[PBE+D3(BJ)] NbPtTe₄ (niobium platinum telluride) in P2/m, P = 4.5 GPa: density of electronic states g(E) within roughly 0.2 eV on either side of the Fermi level = 0.633 states/eV per atom
[MACE-MPA-0+D3(BJ) (machine-learned potential)] YSc₄In₂N₇ (yttrium scandium indium nitride) in Cm (remark: without LO-TO splitting): highest optical phonon frequency at Γ = 598 1/cm
[rVV10] Ge₄STeSe₂ in Pm, -0.5% biaxial strain parallel to (001): strain energy Es = 0.361 meV/atom, avg. in-plane stress (+ = tension) = -0.434 GPa
[PBE] FeBS3 in R-3c: density of electronic states g(E) within roughly 0.2 eV on either side of the Fermi level = 0.496 states/eV per atom
[PBEsol] ordered CdS₀.₅Se₀.₅ in P3m1, uniaxial [112̄0] strain of +1.5%: orientationally averaged effective hole mass (harmonic average) = 0.227 m_e, strain energy Es = 0.778 meV/atom, axial stress under uniaxial loading (tensile positive) = 0.684 GPa
[PET-MAD-S 1.6+D3(BJ) (machine-learned potential)] ordered Ga₀.₂₅Al₀.₇₅N in Pm: volume per atom = 10.6 Å³ per atom
[r²SCAN] Zr₂CSn MAX phase in P6₃/mmc, uniaxial [112̄0] strain of +0.8%: density of electronic states g(E) within roughly 0.2 eV on either side of the Fermi level = 0.374 states/eV per atom, strain energy Es = 0.657 meV/atom, axial stress under uniaxial loading (tensile positive) = 1.574 GPa
[rigid-ion Morse (force field)] alpha-LiAlO₂, uniaxial [11̄00] strain of +2.4%: lowest Γ-point phonon frequency excluding acoustic modes (imaginary reported as negative) = 269.9 1/cm
[PBE] BaSrMg4Bi4 in P-3m1, +2.4% uniaxial strain along [1-100]: effective mass of electrons = 0.03 m_e
[PET-MAD-S 1.6 (machine-learned potential)] B₂S₂Te in I4₁md, uniaxial [110] strain of -2.4%: strain energy Es = 4.159 meV/atom, axial stress under uniaxial loading (tensile positive) = -3.405 GPa
[PBE+D3(BJ)] SnPtSSe₃ in P3m1 (remark: doubtful: it relaxed to a cell whose proportions differ from the given one's by over 8%): E_form = -0.40 eV atom⁻¹
[MACE-MPA-0 (machine-learned potential)] ordered MnSe₀.₇₅Te₀.₂₅ in Pmm2, uniaxial [100] strain of -3.6%: strain energy Es = 5.012 meV/atom, axial stress under uniaxial loading (tensile positive) = -2.118 GPa
[PBEsol] geikielite (MgTiO₃) in R3̄: static dielectric constant = 18.7 [experimental value: static permittivity = 17]
[PW91] SnSi4Ge5 in Cm: computed Eg = 0.30 eV
[PBEsol] Pb₃PSb in Pmm2: E_form = 0.19 eV atom⁻¹
[HSE06@PBE] MgSn₃O₄ (magnesium tin oxide) in P4mm: computed Eg = 1.71 eV
[PBE] MgHgZnTe₃ (magnesium mercury zinc telluride) in Imm2: computed Eg = 0.77 eV
[PET-OMat-S (machine-learned potential)] β-quartz SiO₂: volume per atom = 14.0 Å³ per atom [experimental value: volume = 13.23 Å³/atom (diffraction)]
[r²SCAN] FeSbO₄ in Cmmm, uniaxial [010] strain of -1.2%: net spin moment = 0.00 μ_B/atom
[PW91] Ti₃Ir₃GeSi₂ in P6̄: computed Eg = 0.00 eV
[LDA] Al₃N₂P in Imm2: lowest Γ-point phonon frequency excluding acoustic modes (imaginary reported as negative) = 182.3 1/cm
[PET-OMat-S (machine-learned potential)] NbNi₂In intermetallic in P4/mmm: volume per atom = 15.5 Å³ per atom
[GFN1-xTB (tight binding)] ordered Ge₀.₁₂₅Si₀.₈₇₅ in Pmm2: volume per atom = 22.3 Å³ per atom
[r²SCAN] Al₄GaB₇N₁₂ in P3m1: E_form = -1.00 eV atom⁻¹